Zr2RuC [P63/mmc, No. 194] was studied in r2SCAN, where its density of states within about 0.2 eV of the Fermi level equals 0.661 states/eV per atom, its shear modulus (Hill average) equals 80.74 GPa, its Young's modulus (Hill average) equals 211.2 GPa, its elastic constant C11 equals 301.6 GPa, its elastic constant C12 equals 94.46 GPa and its elastic constant C13 equals 132.4 GPa.
LaAu [Cmcm, No. 63] was studied in PBEsol, where its density of states within about 0.2 eV of the Fermi level equals 0.713 states/eV per atom, its mean Fermi velocity equals 4.301 10⁵ m/s, its Drude plasma energy (mean over directions) equals 4.003 eV and its resistivity times mean free path, ρλ (mean over directions) equals 16.67 10⁻¹⁶ Ω m².
TiWAl2 [P4/mmm, No. 123] (constrained to the TiCuAl2 lattice) was studied in PBEsol, where its density of states within about 0.2 eV of the Fermi level equals 0.891 states/eV per atom, its Drude plasma energy (mean over directions) equals 5.441 eV, its Drude plasma energy (in the basal plane) equals 5.262 eV, its Drude plasma energy (along c) equals 5.780 eV, its resistivity times mean free path, ρλ (mean over directions) equals 8.236 10⁻¹⁶ Ω m² and its resistivity times mean free path, ρλ (in the basal plane) equals 8.174 10⁻¹⁶ Ω m².
Within r2SCAN, fluorite-type PtGa2 (-3% isotropic strain within the (110) plane) is found to have a density of states within about 0.2 eV of the Fermi level of 0.348 states/eV per atom, a mean Fermi velocity of 11.28 10⁵ m/s and a mean in-plane stress, positive in tension of -5.229 GPa.
Within PW91, tantalum nitride [P-62m, No. 189] (+1.5% shear deformation between [11-20] and [1-100]) is found to have a density of states within about 0.2 eV of the Fermi level of 0.095 states/eV per atom.
rock-salt LaP [Fm-3m] (at 8 GPa) was studied in PBEsol (remark: doubtful), where its density of states within about 0.2 eV of the Fermi level equals 0.140 states/eV per atom.
Within PBEsol, V3HfCN3 [P4mm, No. 99] (constrained to the Ti3HfCN3 lattice) is found to have a density of states within about 0.2 eV of the Fermi level of 0.846 states/eV per atom, a spin polarisation near the Fermi level of 12.09 % and a largest spin moment on one atom of 0.439 μB.
Within PW91, indium monotelluride [Fm-3m, No. 225] (pressurized to 6 GPa) is found to have a density of states within about 0.2 eV of the Fermi level of 0.423 states/eV per atom and a mean Fermi velocity of 10.79 10⁵ m/s.
Zr [Fm-3m] was studied in PBEsol, where its density of states within about 0.2 eV of the Fermi level equals 1.427 states/eV per atom, its mean Fermi velocity equals 5.082 10⁵ m/s, its Drude plasma energy (mean over directions) equals 6.899 eV and its resistivity times mean free path, ρλ (mean over directions) equals 5.658 10⁻¹⁶ Ω m².
Within PBEsol, Al [Fm-3m] (at 3 GPa) is found to have a density of states within about 0.2 eV of the Fermi level of 0.382 states/eV per atom, a mean Fermi velocity of 14.77 10⁵ m/s, a shear modulus (Hill average) of 40.96 GPa, a Young's modulus (Hill average) of 107.7 GPa, an elastic constant C11 of 142.1 GPa and an elastic constant C12 of 73.74 GPa. When Al (Fm-3m) at ambient pressure is measured, the shear modulus is 26.5 GPa (298 K) and the Young's modulus is 68 GPa (bonding wire). When Al (fcc, Fm-3m) at ambient pressure is measured, the C11 is 108 GPa (single crystal, 298 K) and the C12 is 60.7 GPa (298 K).
bcc tantalum (+1% isotropic strain within the (001) plane) was studied in PBE, where its density of states within about 0.2 eV of the Fermi level equals 1.370 states/eV per atom, its mean Fermi velocity equals 5.774 10⁵ m/s, its Drude plasma energy (mean over directions) equals 8.593 eV, its Drude plasma energy (in the basal plane) equals 8.506 eV, its Drude plasma energy (along c) equals 8.765 eV and its resistivity times mean free path, ρλ (mean over directions) equals 4.347 10⁻¹⁶ Ω m². When unstrained Ta (Im-3m) is measured, the plasma energy is 7.2 eV (295 K, Drude fit) and the plasma energy is 6.2 eV.
Within r2SCAN, L12 YPt3 [Pm-3m, No. 221] is found to have a density of states within about 0.2 eV of the Fermi level of 0.669 states/eV per atom, a mean Fermi velocity of 4.237 10⁵ m/s, a Drude plasma energy (mean over directions) of 5.036 eV and a resistivity times mean free path, ρλ (mean over directions) of 10.96 10⁻¹⁶ Ω m².
Within PBE, perovskite-type LuRh3B is found to have a density of states within about 0.2 eV of the Fermi level of 0.704 states/eV per atom.
hcp Ru [P63/mmc] was studied in r2SCAN, where its density of states within about 0.2 eV of the Fermi level equals 0.743 states/eV per atom and its mean Fermi velocity equals 7.293 10⁵ m/s.
CuAl3 [Pm-3m, No. 221] was studied in WC, where its density of states within about 0.2 eV of the Fermi level equals 0.357 states/eV per atom and its mean Fermi velocity equals 12.15 10⁵ m/s.
perovskite-type ScRh3B was studied in LDA, where its density of states within about 0.2 eV of the Fermi level equals 0.612 states/eV per atom.
platinum monogermanide [P63/mmc, No. 194] (constrained to the PtSn lattice) was studied in PBEsol+SOC, where its density of states within about 0.2 eV of the Fermi level equals 0.552 states/eV per atom and its mean Fermi velocity equals 6.357 10⁵ m/s.
hexagonal tantalum diboride ((11-20) plane strained biaxially by -3%, remaining dimensions unchanged) was studied in WC, where its density of states within about 0.2 eV of the Fermi level equals 0.291 states/eV per atom and its mean Fermi velocity equals 9.484 10⁵ m/s.
Within SCAN, SrPd2Ge2 [I4/mmm] is found to have a density of states within about 0.2 eV of the Fermi level of 0.507 states/eV per atom.
Within PBEsol, rock-salt ZrN [Fm-3m] is found to have a density of states within about 0.2 eV of the Fermi level of 0.326 states/eV per atom, a mean Fermi velocity of 10.38 10⁵ m/s, a Drude plasma energy (mean over directions) of 8.930 eV and a resistivity times mean free path, ρλ (mean over directions) of 6.537 10⁻¹⁶ Ω m². As measured, ZrN (Fm-3m) has a plasma energy of 8.07 eV (film, 295 K, Drude-Lorentz fit to published optical spectra).
Within LAK, C15 CaPd2 [Fd-3m, No. 227] is found to have a density of states within about 0.2 eV of the Fermi level of 0.484 states/eV per atom.
TiMoGe4 [P4/mmm] was studied in PBEsol, where its density of states within about 0.2 eV of the Fermi level equals 0.378 states/eV per atom, its Drude plasma energy (mean over directions) equals 4.332 eV, its Drude plasma energy (in the basal plane) equals 4.726 eV, its Drude plasma energy (along c) equals 3.409 eV, its resistivity times mean free path, ρλ (mean over directions) equals 15.02 10⁻¹⁶ Ω m² and its resistivity times mean free path, ρλ (in the basal plane) equals 13.06 10⁻¹⁶ Ω m².
AuGa2 [Fm-3m] was studied in PBE, where its density of states within about 0.2 eV of the Fermi level equals 0.308 states/eV per atom and its mean Fermi velocity equals 11.18 10⁵ m/s.
rock-salt TaC [Fm-3m] (+3.6% uniaxial strain along [001]) was studied in PBEsol, where its density of states within about 0.2 eV of the Fermi level equals 0.322 states/eV per atom, its mean Fermi velocity equals 9.395 10⁵ m/s, its Drude plasma energy (mean over directions) equals 8.138 eV, its Drude plasma energy (in the basal plane) equals 8.223 eV, its Drude plasma energy (along c) equals 7.966 eV and its resistivity times mean free path, ρλ (mean over directions) equals 7.085 10⁻¹⁶ Ω m². In the lab, unstrained TaC (Fm-3m) shows a plasma energy of 7.9 eV (fit to optical phase data).
Within r2SCAN, shandite Ni3Sn2S2 (uniaxial strain ε = +2.4% along [0001]) is found to have a density of states within about 0.2 eV of the Fermi level of 0.473 states/eV per atom, an energy relative to the unstrained cell of 3.790 meV/atom and a uniaxial stress, positive in tension of 2.982 GPa.
VTaO4 [I-4m2, No. 119] was studied in PBEsol, where its density of states within about 0.2 eV of the Fermi level equals 0.495 states/eV per atom, its spin polarisation near the Fermi level equals 90.76 %, its shear modulus (Hill average) equals 52.52 GPa, its Young's modulus (Hill average) equals 143.1 GPa, its elastic constant C11 equals 385.7 GPa and its elastic constant C12 equals 162.6 GPa.
NaCl-type scandium antimonide was studied in r2SCAN, where its density of states within about 0.2 eV of the Fermi level equals 0.146 states/eV per atom, its Drude plasma energy (mean over directions) equals 2.625 eV and its resistivity times mean free path, ρλ (mean over directions) equals 50.12 10⁻¹⁶ Ω m².
TaV [Pm-3m, No. 221] was studied in PBEsol, where its density of states within about 0.2 eV of the Fermi level equals 1.691 states/eV per atom, its mean Fermi velocity equals 4.305 10⁵ m/s, its Drude plasma energy (mean over directions) equals 8.386 eV and its resistivity times mean free path, ρλ (mean over directions) equals 3.772 10⁻¹⁶ Ω m².
rutile iridium oxide (-2.4% isotropic strain within the (001) plane) was studied in LDA, where its density of states within about 0.2 eV of the Fermi level equals 0.450 states/eV per atom.
Within optB86b-vdW, YGa2 [P6/mmm] (-1.5% biaxial strain in the (11-20) plane) (remark: doubtful: the average over energy may be far from the value at the Fermi level itself, and can even change the other way) is found to have a density of states within about 0.2 eV of the Fermi level of 0.420 states/eV per atom.
Within WC, bcc lithium is found to have a density of states within about 0.2 eV of the Fermi level of 0.473 states/eV per atom, a mean Fermi velocity of 8.473 10⁵ m/s, an elastic constant C11 of 12.92 GPa, an elastic constant C12 of 12.72 GPa, an elastic constant C44 of 13.22 GPa and a Drude plasma energy (mean over directions) of 6.765 eV. As measured, it has a C11 of 13.4 GPa (single crystal, 298 K), a C12 of 11.44 GPa (bcc, single crystal, 298 K), a C44 of 9.9 GPa and a plasma energy of 6.4 eV (by fitting optical data).
OsO2 [P42/mnm] was studied in PBEsol, where its density of states within about 0.2 eV of the Fermi level equals 0.474 states/eV per atom, its Drude plasma energy (mean over directions) equals 3.466 eV, its Drude plasma energy (in the basal plane) equals 3.515 eV, its Drude plasma energy (along c) equals 3.365 eV, its resistivity times mean free path, ρλ (mean over directions) equals 15.17 10⁻¹⁶ Ω m² and its resistivity times mean free path, ρλ (in the basal plane) equals 14.77 10⁻¹⁶ Ω m².